Calculated properties

Calculations on brookite TiO2 (Pbca) with rigid-ion Morse (force field) yield an average volume per atom of 11 A^3/atom. As measured, TiO2 (Pbca) has a volume of 10.72 Å³/atom (diffraction).
With DFT-PBE, we obtain for ordered Ge$_{1.5}$Si$_{1.5}$N$_{4}$ (#5) (+1.5% (010) biaxial strain) an average volume per atom of 11 A^3/atom.
With DFT (LDA), we obtain for CoGe$_{2}$ (cobalt digermanide) (#64) (at 4 GPa) an average volume per atom of 13 A^3/atom.
Calculations on GeO$_{2}$ (germanium dioxide) (#9) (-1.5% (001) biaxial strain) with PET-OMAD-S (machine-learned potential) yield an average volume per atom of 16 A^3/atom. Measurements on unstrained GeO2 (P42/mnm) find a volume of 9.21 Å³/atom (diffraction).
With DFT-PBE, we obtain for GaAl4BN6 (Cm) (at 6 GPa) an average volume per atom of 10 A^3/atom.
With SevenNet-0 (machine-learned potential), we obtain for CuSeO$_{4}$ (copper selenate) (#63) (uniaxial strain ε = +0.75% along [100]) an average volume per atom of 13 A^3/atom.
Calculations on ordered W$_{0.75}$Mo$_{0.25}$S$_{2}$ (#25) (-0.5% (010) biaxial strain) with GFN1-xTB (tight binding) yield an average volume per atom of 17 A^3/atom.
With PBE+D3(BJ), we obtain for Bi2Sc2Se3Te3 (Cm) an average volume per atom of 29 A^3/atom.
With DFT-PBEsol, we obtain for NbTe (niobium monotelluride) (#194) an average volume per atom of 23 A^3/atom.
Calculations on GaAu$_{3}$ (#221) with DFT-PBEsol yield an average volume per atom of 17 A^3/atom.
With rev-vdW-DF2, we obtain for GeSi2C2Sn (P3m1) an average volume per atom of 15 A^3/atom.
Calculations on ordered Si$_{0.5}$Sn$_{0.5}$ (#186) (+1% (0001) biaxial strain) with DFT-PBE yield an average volume per atom of 28 A^3/atom.
With PET-OMat-S (machine-learned potential), we obtain for GaSc$_{2}$N$_{3}$ (#139) (uniaxial strain ε = -2.4% along [001]) an average volume per atom of 11 A^3/atom.
Calculations on Al$_{2}$SrSi$_{2}$ (#164) with DFT (r2SCAN) yield an average volume per atom of 23 A^3/atom.
With SevenNet-0 (machine-learned potential), we obtain for ScNbO4 (P-4m2) (at 2 GPa) an average volume per atom of 11 A^3/atom.
Calculations on In3AlN4 (Cm) (+0.75% biaxial strain in the (001) plane) with DFT (r2SCAN) yield an average volume per atom of 14 A^3/atom.
Calculations on InGaP2 (P3m1) (+3% biaxial strain in the (0001) plane) with vdW-DF yield an average volume per atom of 26 A^3/atom.
Calculations on AlAsO$_{4}$ (aluminum arsenate) (#82) (+1.6% (001) biaxial strain) with MACE-MPA-0+D3(BJ) (machine-learned potential) yield an average volume per atom of 17 A^3/atom. Experimentally, unstrained AlAsO4 (P3121) has a volume of 13.66 Å³/atom (diffraction).
With DFT-PBE, we obtain for corundum-type In2O3 (R-3c) (-1% biaxial strain in the (0001) plane) an average volume per atom of 13 A^3/atom. Experiment gives unstrained In2O3 (R-3c) a volume of 12.61 Å³/atom (diffraction).
Calculations on ordered Cd$_{0.5}$Hg$_{0.5}$Te (#156) with DFT-PBEsol yield an average volume per atom of 34 A^3/atom.
With DFT-PBEsol, we obtain for NbIr$_{2}$FeO$_{8}$ (#44) an average volume per atom of 10 A^3/atom.
Calculations on TaNb2AsO10 (Pm) (-3% uniaxial strain along [010]) with PET-OMAD-S (machine-learned potential) yield an average volume per atom of 13 A^3/atom.
Calculations on ordered BiSbS$_{1.5}$Te$_{1.5}$ (#160) (+1% (001) biaxial strain) with DFT (LDA) yield an average volume per atom of 28 A^3/atom.
With DFT-PBE, we obtain for rocksalt scandium arsenide (#225) an average volume per atom of 21 A^3/atom. Measurements on it find a volume of 20.39 Å³/atom (diffraction).